First-principles data

compound & symmetry & case & functional & remark & result & experimental value \\
\hline
wolframite-type MgMoO4 & P2/c & P substituting for Mg, 1 in 4 & r2SCAN meta-GGA & - & net μ$_{spin}$ per cell 3 Bohr magnetons; largest local spin magnetic moment μ$_{spin}$ 1.097 Bohr magnetons & - \\
SrCu3 & R-3m & - & vdW-DF-cx & - & computed electronic band gap 0.00 eV & - \\
HfFeIr2CoNiGa2 & I212121 & - & BEEF-vdW & doubtful: it includes the strain energy of another functional's geometry & E$_f$ -0.43 eV/atom & - \\
hexagonal TiPdGe & P6$_3$mc & (11$\bar{2}$0) facet, thickness t = 8.4 Å & DFT-LDA & doubtful: it includes the strain energy of another functional's geometry & surface energy 2.06 J/m^2 & - \\
cubic CoPtSi & F$\bar{4}$3m & - & DFT (PBEsol) & - & DOS near E$_F$ (about ±0.4 eV) 0.630 states/eV per atom & - \\
Fe7Ni & R-3m & neutral Fe vacancy (site 2 of 4), 32-atom cell, Fe-rich & r2SCAN meta-GGA & - & formation energy E$_f$ 1.58 eV & - \\
monoclinic NiSe$_2$O$_5$ (nickel diselenite) & C2/c & - & PBEsol+U & - & largest local spin magnetic moment μ$_{spin}$ 1.785 Bohr magnetons & - \\
FeSi2 & P4/mmm & (001) surface, 5.1 Å film & optB88-vdW & - & computed electronic band gap 0.00 eV & bulk FeSi2 (orthorhombic β, Cmce): band gap = 0.85 eV (298 K, direct) \\
orthorhombic Y$_2$ScAu & Imm2 & (010) facet, thickness t = 12.7 Å & MS-B86bl & doubtful: it includes the strain energy of another functional's geometry & surface energy 0.97 J/m^2 & - \\
hexagonal Ca$_5$Ir$_3$O$_{12}$ & P$\bar{6}$2m & In-on-Ir substitution (In$_{Ir}$), 1/6 substitution & TM & - & DOS near E$_F$ (about ±0.4 eV) 0.575 states/eV per atom & - \\
Y9Al3N2 & P-3m1 & neutral Y vacancy (13-fold site), 28-atom cell & vdW-DF3-opt1 & - & DOS near E$_F$ (about ±0.4 eV) 0.681 states/eV per atom & - \\
tetragonal MgBeSn$_2$As$_4$ & I$\bar{4}$ & - & TASK & - & computed electronic band gap 1.32 eV & - \\
ilmenite CdSnO3 & R-3 & Lu substituting for Cd, 1 in 8 & r2SCAN meta-GGA & - & lattice parameter a 5.496 Å; c-axis lattice parameter 15.04 Å; ⟨d$_{NN}$⟩ (dopant site, 6-fold coordination) 2.261 Å; volume change per atom 0.887 % & - \\
orthorhombic ZnSnCSe & I2$_1$2$_1$2$_1$ & - & DFT-LDA & - & DOS near E$_F$ (about ±0.4 eV) 0.063 states/eV per atom & - \\
orthorhombic Zr$_3$GaSe & Cmcm & - & HSE12s & - & DOS near E$_F$ (about ±0.4 eV) 0.499 states/eV per atom & - \\
monoclinic CoCu$_3$ & C2/m & (010) facet, thickness t = 6.1 Å & r2SCAN meta-GGA & - & workfunction 4.37 eV & - \\
monoclinic RbCrCl$_3$ & C2/c & Fe-on-Cr substitution (Fe$_{Cr}$) (site 2 of 2), 1/8 substitution & r2SCAN+rVV10 & not the ground state; doubtful: it includes the strain energy of another functional's geometry & substitutional energy 0.78 eV & - \\
monoclinic Fe$_6$PtNi$_2$ & C2/m & (100) facet, thickness t = 10.5 Å & PET-OMat-S (machine-learned potential) & - & surface energy 2.68 J/m^2 & - \\
orthorhombic Ni$_{13}$Au$_3$ & Amm2 & Li-on-Au substitution (Li$_{Au}$) (next to 2 Au and 10 Ni), 1/6 substitution & SevenNet-l3i5 (machine-learned potential) & - & substitutional energy -0.93 eV & - \\
rhombohedral CaSnO$_3$ (calcium stannate) & R$\bar{3}$ & Au-on-Sn substitution (Au$_{Sn}$), 12.5% Au-doped & HSE06 hybrid DFT & - & computed largest energy gap near the Fermi level 2.126 eV; computed energy separation between the highest filled and lowest empty states 2.126 eV; net μ$_{spin}$ per cell 1 Bohr magnetons; largest local spin magnetic moment μ$_{spin}$ 0.369 Bohr magnetons & undoped CaSnO3 (R-3): band gap = 4.4 eV (powder, optical absorption) \\
trigonal Hf$_3$S$_4$Se$_2$ & P31m & neutral interstitial S (S$_{i}$), 27-atom cell, chemical potentials of the pure elements & rVV10 & - & formation energy E$_f$ 1.37 eV & - \\
rock-salt ScSe & Fm-3m & I substituting for Se, 1 in 16 & r2SCAN meta-GGA & - & DOS near E$_F$ (about ±0.4 eV) 0.632 states/eV per atom & - \\
tetragonal Ti$_3$Pd$_5$ & P4/mmm & Li-on-Ti substitution (Li$_{Ti}$) (next to 9 Pd and 5 Ti), 1/12 substitution & r2SCAN+rVV10 & - & DOS near E$_F$ (about ±0.4 eV) 0.632 states/eV per atom & - \\
rhombohedral Sc$_4$PtCu$_2$Ga & R$\bar{3}$m & (10$\bar{1}$0) facet, thickness t = 5.3 Å & r2SCAN meta-GGA & - & surface energy 1.55 J/m^2 & - \\
AcFI$_2$ & - & Te-on-I substitution (Te$_{I}$) in a sheet, 1/18 substitution & TASK & - & workfunction 6.14 eV & - \\
hexagonal TaCu$_2$ & P6/mmm & (11$\bar{2}$0) facet, thickness t = 8.4 Å & rev-vdW-DF2 & - & DOS near E$_F$ (about ±0.2 eV) 0.873 states/eV per atom & - \\
trigonal KLiMnCl$_6$ & P312 & (11$\bar{2}$0) facet, thickness t = 6.2 Å & HSE06 hybrid DFT & - & surface energy 0.12 J/m^2 & - \\
La2Ni2GeAs & P-6m2 & Ca substituting for La, 1 in 8 & r2SCAN meta-GGA & - & substitutional energy 0.80 eV & - \\
orthorhombic MnFe$_{14}$Zn & Cmmm & - & r2SCAN+rVV10 & - & DOS near E$_F$ (about ±0.4 eV) 0.750 states/eV per atom; spin polarisation in the vicinity of the Fermi level -55.05 %; largest local spin magnetic moment μ$_{spin}$ 3.265 Bohr magnetons & - \\
rhombohedral Sn$_2$Te$_2$Se & R$\bar{3}$m & - & rVV10 & - & DOS near E$_F$ (about ±0.2 eV) 0.510 states/eV per atom; polycrystalline shear modulus in the Voigt-Reuss-Hill approximation 7.57 GPa; Hill-averaged Young's modulus 21.30 GPa; elastic stiffness coefficient c$_{11}$ 60.71 GPa; elastic stiffness coefficient c$_{12}$ 29.71 GPa; elastic stiffness coefficient c$_{13}$ 29.59 GPa & - \\
Sc7Co2S2 & Imm2 & - & DFT-LDA & - & computed electronic band gap 0.00 eV & - \\
Mo3TeSSe4 & Cm & - & rev-vdW-DF2 & doubtful & conduction-band effective mass 0.60 m0 & - \\